{"formula": "AlB2-type ScZn2", "xc": "rSCAN", "remark": "doubtful: it includes the strain energy of another functional's geometry", "formation energy [eV/atom]": -0.4}
{"formula": "In2GaTeSe2", "sg": "P3m1", "case": "-1.6% uniaxial strain along [11-20]", "xc": "r²SCAN+D3(BJ)", "theoretical smallest direct gap [eV]": 0.370}
{"formula": "Nb2Os3Sn2", "sg": "R3m", "xc": "r2SCAN meta-GGA", "remark": "doubtful: the gap is so narrow that the bands may be inverted", "electron effective mass [m_e]": 0.30}
{"formula": "Al4CdO8Zn", "sg": "R3m", "xc": "SevenNet-l3i5 (machine-learned potential)", "elastic constant C44 [GPa]": 52.60, "highest zone-centre vibration of the computed cell [cm⁻¹]": 820.1, "Poisson's ratio (Hill average)": 0.339, "longitudinal speed of sound in a polycrystal [km/s]": 7.528, "transverse speed of sound in a polycrystal [km/s]": 3.716, "elastic Debye temperature [K]": 568.2}
{"formula": "Cu2GeS2Se", "sg": "Imm2", "case": "+0.5% biaxial strain in the (001) plane", "xc": "HISS", "remark": "doubtful", "theoretical band gap [eV]": 1.2}
{"formula": "Ni6FeSb", "sg": "Cmmm", "xc": "DFT (PBEsol)", "volume [Å³/atom]": 12}
{"formula": "Au4Si", "sg": "I-42m", "case": "-4.5% uniaxial strain along [110]", "xc": "HSE06 hybrid DFT", "volume [Å³/atom]": 18}
{"formula": "Mg2Ti3", "sg": "R-3m", "case": "-0.8% biaxial strain in the (0001) plane", "xc": "MACE-MPA-0 (machine-learned potential)", "energy relative to the unstrained cell [meV/atom]": 1.014, "mean in-plane stress, positive in tension [GPa]": -1.096}
{"formula": "orthorhombic perovskite potassium niobate", "xc": "r2SCAN meta-GGA", "theoretical smallest direct gap [eV]": 3.396}
{"formula": "GaZn2SbSO5", "sg": "P1", "xc": "r2SCAN meta-GGA", "formation energy [eV/atom]": -1.4}
{"formula": "W2Ru3Al3", "sg": "Amm2", "xc": "PBEsol+DMFT", "largest lasting moment of a d shell in the paramagnet [μB]": 0.086, "largest instantaneous moment of a d shell [μB]": 1.513, "mass enhancement of the quasiparticles": 1.077}
{"formula": "AlMg2", "sg": "P63/mmc", "xc": "PET-MAD-S 1.6 (machine-learned potential)", "formation energy [eV/atom]": 0.0}
{"formula": "strontium peroxide", "sg": "C2/c", "case": "-1.5% biaxial strain in the (001) plane", "xc": "HSE06 hybrid DFT", "theoretical band gap [eV]": 5.0}
{"formula": "Mo3Al2GaSb3", "sg": "Fmm2", "xc": "r²SCAN+SOC", "formation energy [eV/atom]": -0.1}
{"formula": "calcium pyrovanadate", "sg": "P-1", "xc": "r2SCAN meta-GGA", "lattice constant a [Å]": 6.662, "lattice constant b [Å]": 6.944, "lattice constant c [Å]": 7.024, "density [g/cm³]": 3.377, "mean distance to the nearest neighbour [Å]": 1.819, "shortest distance from V to its first shell of neighbours [Å]": 1.654, "observed": "a = 6.667, b = 6.92, c = 7.016 Å (X-ray diffraction, on the paper's own axes)"}
{"formula": "BrIOSr2", "sg": "Ima2", "case": "+1.5% biaxial strain in the (100) plane", "xc": "vdW-DF-cx", "volume [Å³/atom]": 30}
{"formula": "TiGeTe", "sg": "P4/nmm", "xc": "DFT (PBEsol)", "shear modulus (Hill average) [GPa]": 70.78, "Young's modulus (Hill average) [GPa]": 172.1, "elastic constant C11 [GPa]": 176.0, "elastic constant C12 [GPa]": 72.87, "elastic constant C13 [GPa]": 61.69, "elastic constant C33 [GPa]": 164.6}
{"formula": "GaLaSe2", "sg": "P21", "case": "+3% biaxial strain in the (001) plane", "xc": "HSE06 hybrid DFT", "longest distance from Ga to its first shell of neighbours [Å]": 3.453, "strain normal to the (001) plane [%]": -1.345}
{"formula": "AlGaHf", "sg": "Imma", "xc": "r²SCAN+SOC", "volume [Å³/atom]": 17}
{"formula": "Pd2PtSc3", "sg": "P4/mmm", "xc": "HSE06 hybrid DFT", "density of states within about 0.2 eV of the Fermi level [states/eV per atom]": 0.456}
{"formula": "AlB2InP4", "sg": "Pmm2", "case": "at 7.5 GPa", "xc": "DFT (PBEsol)", "remark": "doubtful: the gap is so narrow that the bands may be crossed or inverted", "theoretical band gap [eV]": 0.0}
{"formula": "Mo2WRu3Ni6", "sg": "C2/m", "xc": "PET-OMat-S (machine-learned potential)", "volume [Å³/atom]": 13}
{"formula": "Mg2Zn2OTe3", "sg": "Cm", "xc": "r2SCAN meta-GGA", "electron effective mass [m_e]": 0.14}
{"formula": "Ta3Ga", "sg": "Pm-3n", "xc": "PET-OMAD-S (machine-learned potential)", "formation energy [eV/atom]": -0.1}
{"formula": "BeSe2TeZn2", "sg": "P3m1", "xc": "DFT (PBEsol)", "formation energy [eV/atom]": -0.6}
{"formula": "Pt2RuZn", "sg": "P4/mmm", "xc": "PET-MAD-S 1.6 (machine-learned potential)", "remark": "without LO-TO splitting", "highest zone-center phonon [cm-1]": 205}
{"formula": "yttrium oxyselenide", "sg": "P-3m1", "case": "-2% uniaxial strain along [11-20]", "xc": "DFT (PBEsol)", "energy relative to the unstrained cell [meV/atom]": 3.395, "uniaxial stress, positive in tension [GPa]": -3.167}
{"formula": "Cd3LiO4Rb", "sg": "Cm", "case": "+0.5% uniaxial strain along [010]", "xc": "evGW0@r²SCAN", "theoretical band gap [eV]": 2.0}
{"formula": "CuRb5Sb2", "sg": "R-3m", "xc": "GW (G0W0 from PBE)", "theoretical smallest direct gap [eV]": 1.537}
{"formula": "BeCdSe4Zn2", "sg": "P-42m", "case": "on the lattice of BeZn2CdS4", "xc": "HSE06 hybrid DFT", "theoretical smallest direct gap [eV]": 3.067}
{"formula": "CrF6Y", "sg": "Fm-3m", "xc": "r²SCAN+rVV10", "magnetic moment [μB/atom]": 0.4}
{"formula": "Rb5KSOTe", "sg": "P4mm", "xc": "DFT (PBEsol)", "remark": "without LO-TO splitting", "highest zone-center phonon [cm-1]": 305}